HSE predicts that 2H-AlAgO2 has a calculated energy band gap of 2.88 eV. As measured, AlAgO2 (Pna21) has a band gap of 2.95 eV (powder). LDA gives Be2Zn3SSe4 (Imm2) a calculated energy band gap of 2.01 eV. HSE12s predicts that a (001)-oriented Cr2ScTe4 surface (#12) (12.2 Å film) has a calculated energy band gap of 0.00 eV. HISS predicts that the (10-10) surface of Fe2Co3Ge (P-3m1) (13.8 Å film) has a calculated energy band gap of 0.00 eV. HSE gives the (11-20) surface of Ag3Cu2Al3 (R3m) (7.1 Å film) a calculated energy band gap of 0.00 eV. PBEsol+DMFT predicts that SnNi2As (#59) has a calculated energy band gap of 0.00 eV. r²SCAN predicts that Co2Ir (#187) (remark: not the ground state) has a calculated energy band gap of 0.00 eV. GLLB-SC predicts that ZrGe5N8 (#82) has a calculated energy band gap of 2.72 eV.